First-principles data

- Cd₃Hg₃S₄Se₂ [P1], superlattice with 1/1 periodicity: PET-MAD-S 1.6 (machine-learned potential) ΔEf -0.52 eV atom⁻¹
- GeSiTa₂Ti₂ [P4mm]: GGA-PBEsol calculated band-gap energy 0.00 eV
- ReWTe4 [P-6m2], 1 + 1 superlattice: rev-vdW-DF2 atomic volume 25.6 Å³ per atom
- sodium metaniobate [P4mm]: r²SCAN median ħω of optical transitions 6.077 eV
- GeP, sheet, two layers, parallel, P over P: rVV10 ionisation energy 5.53 eV
- HfNbS2Te2 [P3m1]: r²SCAN+rVV10 stiffness matrix element C33 40.41 GPa, stiffness matrix element C44 12.36 GPa, VRH Poisson's ratio 0.219
- Ge₂LuY [Pmma], superlattice with 1/1 periodicity: N12 density of electronic states g(E) within roughly 0.4 eV on either side of the Fermi level 0.466 states/eV per atom
- rutile GeO2 [P42/mnm]: sX-LDA calculated band-gap energy 3.61 eV [observed: band gap = 4.68 eV (rutile, 10 K, optical absorption)]
- GePd₂SiTi₂ [Pmn2₁]: GGA-PBEsol atomic volume 14.8 Å³ per atom
- Au₄BiIn₄Sb [P3̄m1], superlattice with 2/2 periodicity: r²SCAN density of electronic states g(E) within roughly 0.4 eV on either side of the Fermi level 0.413 states/eV per atom
- AuCoCuNi₂ [Pmn2₁], superlattice with 2/2 periodicity: HSE calculated band-gap energy 0.00 eV
- ZnCdTi2O6 [R3], 1 + 1 superlattice: WC (remark: doubtful) conduction-band effective mass 2.27 m_0
- GaIr₂Mo [P4/mmm]: r²SCAN calculated band-gap energy 0.00 eV
- Cd₂CsRbSb₂ [P4mm]: optB88-vdW bulk elastic modulus 21 GPa
- Ba2PtCuBiSb [P3m1], 2 + 2 superlattice: BLYP (remark: doubtful: it includes the strain energy of another functional's geometry) ΔEf -0.81 eV atom⁻¹
- Bi₂Po₂S, atomically thin sheet, bilayer, parallel stacking, Po over Bi: r²SCAN+D4 binding energy per unit area between the two layers 0.266 J m-2
- Mg₂O₆TiZr [R3], superlattice with 1/1 periodicity: HSE (remark: doubtful) reciprocal of the direction-averaged inverse hole effective mass 4.783 m_0
- ZrTl3Cd3 [R3m], 2 + 2 superlattice: r²SCAN calculated band-gap energy 0.00 eV
- AgCs₃CuI [Pmma], superlattice with 2/2 periodicity: r²SCAN ΔEf -0.42 eV atom⁻¹
- Hf₂Sn [I4/mcm]: GGA-PBEsol density of electronic states g(E) within roughly 0.4 eV on either side of the Fermi level 0.455 states/eV per atom
- Fe₂In [P3̄m1]: r²SCAN density of electronic states g(E) within roughly 0.4 eV on either side of the Fermi level 0.384 states/eV per atom, spin polarization near EF -15.27 %, maximum atom-resolved spin moment 2.755 μ_B, orbital part of the moment on the most strongly magnetic element 0.054 μ_B
- Cu₄LaMg₂Sm [P6̄m2], superlattice with 1/1 periodicity: HISS net spin moment 0.81 μ_B/atom
- NbO₈TaY₂ [P2/c], superlattice with 2/2 periodicity: r²SCAN ΔEf -3.56 eV atom⁻¹
- yttrium platinum borocarbide [I4/mmm]: r²SCAN+rVV10 atomic volume 12.8 Å³ per atom